Simulation summary

crystal & symmetry & case & measured & theory & remark & result \\
\hline
ordered In$_{0.5}$Al$_{0.5}$Pb & P4/mmm & - & - & PET-MAD-S 1.6 (machine-learned potential) & without LO-TO splitting & highest Γ-point phonon frequency 172 cm-1 \\
B$_{2}$PAs & Pmc2$_{1}$ & (001) plane strained biaxially by +2.4% & - & PBEsol & without LO-TO splitting & highest Γ-point phonon frequency 747 cm-1 \\
LaInSeS & Pm & - & - & WC & - & V/N 24.6 Å3/atom \\
Cs$_{2}$AuAs & Cmcm & (001) plane strained biaxially by +0.75% & - & r²SCAN & doubtful & mean clamped-ion dielectric constant 6.326; directionally averaged long-wavelength refractive index 2.515 \\
Al6Si5 & R-3c & - & - & PBEsol & - & E$_{f}$ 0.12 eV per atom \\
TaAuPtPd & I-4m2 & - & - & r²SCAN+SOC & - & V/N 15.9 Å3/atom \\
ZnCd2Al3Bi3Te3 & Cm & - & - & SevenNet-0 (machine-learned potential) & without LO-TO splitting & highest Γ-point phonon frequency 256 cm-1 \\
Ni$_{6}$GeAs & P4/mmm & - & - & PBEsol & - & V/N 11.0 Å3/atom \\
TaTiCN & P$\bar{6}$m2 & - & - & SevenNet-0 (machine-learned potential) & without LO-TO splitting & highest Γ-point phonon frequency 626 cm-1 \\
tetragonal CdCoS₂ & P-4m2, No. 115 & - & - & r²SCAN+SOC & not the ground state & m$_{e}$* 0.97 m0 \\
BaGeN & R$\bar{3}$m & - & - & r²SCAN & - & calculated band gap E$_{g}$ 0.00 eV \\
BaPdPt$_{2}$O$_{6}$ & Cmmm & - & - & PBEsol & - & E$_{f}$ -1.00 eV per atom \\
Ca2CdP2 & P3m1 & - & - & TASK & - & harmonic mean of the directional hole effective masses 0.499 m0 \\
InSn & P4/mmm & pressure: 3 GPa & - & PBEsol & without LO-TO splitting & highest Γ-point phonon frequency 113 cm-1 \\
InGaSe2 & P3m1 & at 0.5 GPa & - & DD-PBE0 & - & calculated band gap E$_{g}$ 1.27 eV \\
ordered Ge$_{0.5}$Si$_{0.5}$C & P$\bar{6}$m2 & pressure: 3 GPa & - & GFN1-xTB (tight binding) & - & calculated band gap E$_{g}$ 2.02 eV \\
Sc3In3AlN7 & R3m & - & - & r²SCAN0 & - & calculated band gap E$_{g}$ 3.24 eV \\
cubic cadmium fluoride & - & uniaxial strain ∥ [111]: -0.75% & unstrained CdF2 (Fm-3m): highest zone-centre phonon = 315 cm⁻¹ (300 K, Raman scattering) & r²SCAN & without LO-TO splitting & highest Γ-point phonon frequency 315 cm-1 \\
CrMn$_{2}$Ni & Fm$\bar{3}$m & under biaxial strain of +3.6% in the (001) plane, other dimensions fixed & - & optPBE-vdW & doubtful & magnetic moment per atom 1.13 Bohr magnetons per atom \\
SrBaAgBi & F$\bar{4}$3m & - & - & HSE12s & - & calculated min. direct gap 0.604 eV \\
Ba2La4SO7 & R3m & +4.5% biaxial strain in the (0001) plane, other dimensions held & - & r²SCAN & without LO-TO splitting & highest Γ-point phonon frequency 424 cm-1 \\
BaMgAgGe$_{2}$ & I$\bar{4}$m2 & - & - & PBEsol & - & minimum optical phonon frequency ω$_{min}$ at the Γ point (imaginary modes negative) 72.14 cm-1; phonon-induced electrical resistivity parallel to the basal plane at room temperature 17.20 uOhm cm; c-axis resistivity due to electron-phonon scattering at room temperature 20.40 uOhm cm; λ$_{ep}$ 0.263; electronic MFP λ$_{e}$ (T = 300 K) 12.68 nm \\
Li$_{2}$TlAlSe$_{2}$S$_{2}$ & C2 & - & - & r²SCAN+rVV10 & - & harmonic mean of the directional hole effective masses 1.425 m0 \\
NaH$_{2}$I & P2$_{1}$/m & - & - & r²SCAN+D4 & - & V/N 24.0 Å3/atom \\